Computed values

Task: estimate the SG4 result for Sr₅N₂Se₂ in C2/m.
Answer: volume per atom 25.8 Å^3/atom

Q: What does hybrid DFT (HSE06) give for Ga2PAs in P21/m?
A: The volume per atom is 21.9 Å^3/atom.

Task: estimate the DFT (r2SCAN) result for manganese substituting for zirconium in Zr₃Ta₂Ge₃ in P6₃/mcm (1 in 12).
Answer: density of states within about 0.4 eV of the Fermi energy 0.488 states/eV per atom, electron spin polarization in an energy window around EF 1.09 %, net μ_spin per cell 4.732 Bohr magnetons and highest spin magnetic moment among all atomic sites 4.060 Bohr magnetons

Task: estimate the HISS result for palladium substituting for nickel in calcium nickel nitride in P4₂/mmc (25% Pd).
Answer: density of states within about 0.4 eV of the Fermi energy 0.362 states/eV per atom

Task: estimate the HSE03 result for a (112̄0) slab of TlAsTe₂ in R3m (6.2 Å film).
Answer: computed E_gap 0.97 eV
In the lab, bulk TlAsTe2 (amorphous) shows an optical gap of 0.62 eV (300 K).

Q: What does DFT-PBEsol give for neutral antisite chromium on the nickel sublattice in NiCr₂Te₄ in I4₁/amd (28-atom cell)?
A: The density of states within about 0.4 eV of the Fermi energy is 0.517 states/eV per atom, the electron spin polarization in an energy window around EF is 27.44 %, the net μ_spin per cell is 24.88 Bohr magnetons and the highest spin magnetic moment among all atomic sites is 3.402 Bohr magnetons.

Q: What does vdW-DF3-opt1 give for a (010) slab of In₂AlP₃ in Cmc2₁ (10.5 Å film)?
A: The valence band maximum below the vacuum level is 5.23 eV.

Q: What does HSE06+BSE give for the (010) surface of RbAgH2Br4 in I222 (4.0 Å film)?
A: The binding energy of the first direct exciton is 2.628 eV and the lowest optically allowed excitonic transition energy is 2.641 eV.

Task: estimate the hybrid DFT (HSE06) result for In substituting for Nb in β-Nb2C in P-31m (1 in 18).
Answer: density of states within about 0.4 eV of the Fermi energy 0.333 states/eV per atom

Task: estimate the DFT (r2SCAN) result for neutral antisite ruthenium on the iridium sublattice in SrRuIrGa₂ in I4̄m2 (25-atom cell, from the pure elements).
Answer: ΔEf 1.12 eV

Q: What does TM give for TiSn₃S₇Se in Pm?
A: The computed E_gap is 0.30 eV.

Task: estimate the DFT (r2SCAN) result for CeRh₂Sn₂ in P4/nmm.
Answer: density of states within about 0.2 eV of the Fermi energy 1.253 states/eV per atom, electron spin polarization in an energy window around EF 52.35 % and highest spin magnetic moment among all atomic sites 0.889 Bohr magnetons

Q: What does DFT (r2SCAN) give for Mg5Zn7Ge6O24 in P1?
A: The density is 4.160 g/cc, the mean nearest-neighbour (NN) spacing is 1.807 angstrom, the a-axis lattice constant is 8.813 angstrom, the b-axis length is 8.815 angstrom, the c-axis length is 8.821 angstrom and the average nearest-neighbor distance around Zn (CN = 4) is 1.955 angstrom.

Task: estimate the DFT (r2SCAN) result for Fe substituting for Cr in Ta3CrC4 in P4/mmm (1 in 4).
Answer: density of states within about 0.4 eV of the Fermi energy 0.356 states/eV per atom, electron spin polarization in an energy window around EF 5.83 %, net μ_spin per cell 9.881 Bohr magnetons and highest spin magnetic moment among all atomic sites 2.838 Bohr magnetons

Task: estimate the hybrid DFT (HSE06) result for the (110) surface of pyrite-type GeN2 in Pa-3 (6.6 Å film) (remark: doubtful).
Answer: vacuum work function 4.97 eV

Task: estimate the DFT-PBEsol result for the neutral yttrium vacancy in La₂YO₃ in P3̄m1 (24-atom cell).
Answer: density of states within about 0.4 eV of the Fermi energy 0.354 states/eV per atom

Q: What does HISS give for the (100) surface of YCuBC in P4/nmm (8.9 Å film)?
A: The density of states within about 0.2 eV of the Fermi energy is 0.246 states/eV per atom.

Task: estimate the DFT (r2SCAN) result for Sn substituting for Ga in Y4Cu2ZnGa in R-3m (1 in 4).
Answer: a-axis lattice constant 4.993 angstrom, c-axis length 24.67 angstrom, ⟨d⟩ from the doped site to its 8 NNs 3.155 angstrom and relative change in mean atomic volume 1.331 %

Task: estimate the DFT (r2SCAN) result for tetragonal ZnV₂O₄ (remark: not the ground state; doubtful: the cell's symmetry or starting geometry may have kept it from a lower structure).
Answer: a-axis lattice constant 5.923 angstrom and c-axis length 8.375 angstrom
Experimentally, it has a = 5.953, c = 8.374 Å (1.8 K, neutron powder diffraction).

Task: estimate the DFT (r2SCAN) result for a (110) thin film of ZrAg₄ (about 14 Å thick ({210} on the underlying cubic axes)).
Answer: computed E_gap 0.00 eV

Q: What does AM05 give for neutral interstitial hydrogen in Ba₂AgZn₃In₄ in P4̄m2 (30-atom cell, from the pure elements) (remark: doubtful: it includes the strain energy of another functional's geometry)?
A: The ΔEf is -0.17 eV.

Q: What does hybrid DFT (HSE06) give for barium substituting for cesium in CsRb₃K₂As₂ in P3m1 (1 in 4)?
A: The computed widest gap in the density of states around EF is 0.392 eV and the computed E_gap (HOMO-LUMO) is 0.000 eV.

Task: estimate the r²SCAN+D3(BJ) result for a two-dimensional (2D) nanosheet of GaTeSiAs in P3m1 (4 layers) (remark: doubtful).
Answer: E_vac − E_CBM 5.06 eV

Q: What does PET-MAD-S 1.6 (machine-learned potential) give for In₄AlN₅ in Cm?
A: The bulk modulus B is 149 GPa.